chromium titanium fluoride CrTiF5 in #15 | r2SCAN | volume magnetization μ$_{0M}$: 0.00 T | energy by which FM order is favored over the best competing order: -2 meV per magnetic atom [measured: saturation moment per atom 0.254 μB]
BaSrTiTcO6 in F-43m | r2SCAN | volume magnetization μ$_{0M}$: 0.00 T | energy by which FM order is favored over the best competing order: -115.2 meV per magnetic atom
Fe$_{3}$TiO$_{6}$ in P1, no. 1 | r²SCAN+U | volume magnetization μ$_{0M}$: 0.99 T | energy by which FM order is favored over the best competing order: -83.5 meV per magnetic atom
zeta-dimanganese nitride | r2SCAN | volume magnetization μ$_{0M}$: 0.00 T | magnitude of the spin polarisation P at the Fermi energy: 0.0 %
Rb2LiCoF6 in Fm-3m | r²SCAN+U | volume magnetization μ$_{0M}$: 0.00 T | energy by which FM order is favored over the best competing order: -1 meV per magnetic atom
VI3 in Cmcm | r²SCAN+rVV10 | volume magnetization μ$_{0M}$: 0.00 T [measured: VI3 (R-3): saturation moment per atom 0.3 μB (magnetization)]
Fe3VO6 in C2/m | r²SCAN+U | volume magnetization μ$_{0M}$: 0.00 T | energy by which FM order is favored over the best competing order: -206.6 meV per magnetic atom
MnTi$_{2}$O$_{4}$ spinel | PBE | volume magnetization μ$_{0M}$: 0.49 T | magnitude of the spin polarisation P at the Fermi energy: 42 %
K$_{2}$CrTcO$_{6}$ in Fm$\bar{3}$m, no. 225 | r2SCAN | volume magnetization μ$_{0M}$: 0.00 T | magnitude of the spin polarisation P at the Fermi energy: 0.0 %
full-Heusler Rh$_{2}$MnSn | r2SCAN | volume magnetization μ$_{0M}$: 0.96 T | magnitude of the spin polarisation P at the Fermi energy: 64 % [measured: saturation moment per atom 0.775 μB (L2_1)]
Rh$_{2}$CoIn in Fm$\bar{3}$m, no. 225 | r2SCAN | volume magnetization μ$_{0M}$: 0.57 T | magnitude of the spin polarisation P at the Fermi energy: 86 %
MnVO$_{3}$ in Cc, no. 9 | r²SCAN+U | volume magnetization μ$_{0M}$: 0.00 T | energy by which FM order is favored over the best competing order: -7.6 meV per magnetic atom